Computed values

Crystal & Space group & experiment & Method & Remark & Mean atomic volume [Å³ per atom] \\
\hline
InSbTe3 & R3m & - & PBE+D3(BJ) & - & 30.8 \\
Al3InSb4 & P-43m & - & r2SCAN & - & 30.8 \\
NbV3O8 (niobium vanadium oxide) & #21 & - & LDA & - & 11.0 \\
Ti5MoN6 & C2/m & - & PBEsol & - & 9.4 \\
Ga5AlP6 (gallium aluminum phosphide) & #8 & - & PET-MAD-S 1.6 (machine-learned potential) & - & 20.3 \\
TaMn & Cmmm & - & PBE & - & 14.7 \\
TaNbAsP & #44 & - & PET-OMat-S (machine-learned potential) & - & 16.9 \\
SrAu5 & P6/mmm & volume = 21.10 Å³/atom (diffraction) & r2SCAN & doubtful: the k-mesh, or the interpolation on it, may be too coarse & 21.3 \\
Hf3Zr2S10 & C2/m & - & MACE-MPA-0+D3(BJ) (machine-learned potential) & - & 21.7 \\
Hf4TiN5 (hafnium titanium nitride) & #139 & - & PET-MAD-S 1.6 (machine-learned potential) & - & 11.3 \\
Al2Ga2P3As & #8 & - & PET-OMat-S (machine-learned potential) & - & 21.5 \\
CaSeO3 & #62 & - & MACE-MPA-0 (machine-learned potential) & - & 15.0 \\
TaV3Zr4C4N4 & #156 & - & SevenNet-l3i5 (machine-learned potential) & - & 11.4 \\
Ni3Fe intermetallic & #59 & Ni3Fe (Pm-3m): volume = 11.14 Å³/atom (diffraction) & PET-OMat-S (machine-learned potential) & - & 11.0 \\
Hf3ZrCN3 & #38 & - & PBE & - & 12.0 \\
InGa4As2P3 & #1 & - & GFN1-xTB (tight binding) & - & 23.3 \\
Ga3PAs2 & #44 & - & PET-OMat-S+D3(BJ) (machine-learned potential) & - & 22.0 \\
Mg2Pb & Fm-3m & volume = 26.62 Å³/atom (diffraction) & SevenNet-0 (machine-learned potential) & - & 27.7 \\
W2Pt3Au3 intermetallic & #99 & - & MACE-MPA-0 (machine-learned potential) & - & 16.7 \\
Sr2CuO3 (strontium copper oxide) & #71 & volume = 14.54 Å³/atom (diffraction) & PBE & - & 15.0 \\
Co2PtNiAl4 intermetallic & #38 & - & PBE & - & 12.6 \\
Ga4Te2SeS & #156 & - & PET-OMAD-S+D3(BJ) (machine-learned potential) & - & 24.7 \\
CsRbKCrF6 & #216 & - & r2SCAN & - & 17.6 \\
rock-salt RbCl & Fm-3m & volume = 35.60 Å³/atom (diffraction) & SevenNet-l3i5 (machine-learned potential) & - & 37.4 \\
ZrFe6SiGe5 & #187 & - & PBEsol & - & 12.9 \\
Pt2GeSi & #31 & - & SevenNet-0 (machine-learned potential) & - & 16.3 \\
Ta2W & P4/mmm & - & PBE & - & 17.5 \\
InSb & Pmmn & InSb (F-43m): volume = 33.85 Å³/atom (diffraction) & LDA & doubtful & 27.0 \\
Sc8CuAg3Al4 intermetallic & #221 & - & LDA & - & 18.5 \\
In2Te5 (indium telluride) & #87 & In2Te5 (C2/c): volume = 35.19 Å³/atom (diffraction) & PBEsol & - & 32.9 \\
ScAu2 intermetallic & #139 & - & PET-OMAD-S (machine-learned potential) & - & 17.8 \\
LaYB4C4 & #83 & - & PBE & - & 11.0 \\